How well do first-principles methods describe UAsS (P4/nmm)?

### Band gap
| source | value | notes |
|---|---|---|
| DFT-PBEsol | 0.00 eV | calculated |
| OFR2 | 0.00 eV | calculated |
| r2SCAN+rVV10 | 0.00 eV | calculated |
| r2SCAN+SOC | 0.00 eV | calculated |
| TM | 0.00 eV | calculated |
| mBEEF | 0.00 eV | calculated |
| rVV10 | 0.00 eV | calculated |
| DFT-HSE06 | 0.00 eV | calculated |
| DFT-r2SCAN | 0.00 eV | calculated |
| HSE12s | 0.00 eV | calculated |
| DFT-PBE | 0.00 eV | calculated |
| HISS | 0.00 eV | calculated |
| DFT (LDA) | 0.00 eV | calculated |
| AM05 | 0.00 eV | calculated |
| expt. | 0 eV | a metal, no gap |

### Lattice constant c
| source | value | notes |
|---|---|---|
| DFT-PBEsol | 7.929 Å | calculated |
| expt. | 8.16 Å | X-ray diffraction |
| expt. | 8.128 Å | diffraction |
| expt. | 8.176 Å | ZrSiS type |

### Net moment
| source | value | notes |
|---|---|---|
| rVV10 | 0.836 μB/atom | calculated |
| DFT (LDA) | 0.709 μB/atom | calculated |
| HSE12s | 0.88 μB/atom | calculated |
| DFT-PBEsol | 0.735 μB/atom | calculated |
| AM05 | 0.734 μB/atom | calculated |
| DFT-PBE | 0.793 μB/atom | calculated |
| DFT-HSE06 | 0.896 μB/atom | calculated |
| TM | 0.78 μB/atom | calculated |
| r2SCAN+SOC | 0.787 μB/atom | calculated |
| OFR2 | 0.774 μB/atom | calculated |
| HISS | 0.889 μB/atom | calculated |
| WC | 0.737 μB/atom | calculated |
| mBEEF | 0.888 μB/atom | calculated |
| DFT-r2SCAN | 0.896 μB/atom | calculated |
| expt. | 0.39 μB | saturation moment per atom, 4.2 K, spontaneous moment from easy-axis magnetisation |

### Volume
| source | value | notes |
|---|---|---|
| rVV10 | 21.46 Å³/atom | calculated |
| SevenNet-l3i5 (machine-learned potential) | 20.09 Å³/atom | calculated |
| MACE-MPA-0 (machine-learned potential) | 20.03 Å³/atom | calculated |
| mBEEF | 20.68 Å³/atom | calculated |
| DFT-PBE | 20.18 Å³/atom | calculated |
| DFT-HSE06 | 21.38 Å³/atom | calculated |
| SevenNet-0 (machine-learned potential) | 20.13 Å³/atom | calculated |
| DFT-PBEsol | 19.09 Å³/atom | calculated |
| DFT-r2SCAN | 21.43 Å³/atom | calculated |
| PET-OMat-S (machine-learned potential) | 19.97 Å³/atom | calculated |
| r2SCAN+rVV10 | 21.09 Å³/atom | calculated |
| expt. | 20.18 Å³/atom | diffraction |
| expt. | 20.41 Å³/atom | diffraction |

### Lattice constant a
| source | value | notes |
|---|---|---|
| DFT-PBEsol | 3.801 Å | calculated |
| expt. | 3.86 Å | diffraction |
| expt. | 3.874 Å | diffraction |
| expt. | 3.877 Å | X-ray powder diffraction |

### Bulk modulus
| source | value | notes |
|---|---|---|
| MACE-MPA-0 (machine-learned potential) | 94.69 GPa | calculated |
| PET-OMat-S (machine-learned potential) | 90.74 GPa | calculated |
| DFT-r2SCAN | 86.1 GPa | calculated |
| DFT-PBEsol | 110.8 GPa | calculated |
| expt. | 105 GPa | high-pressure energy-dispersive X-ray diffraction |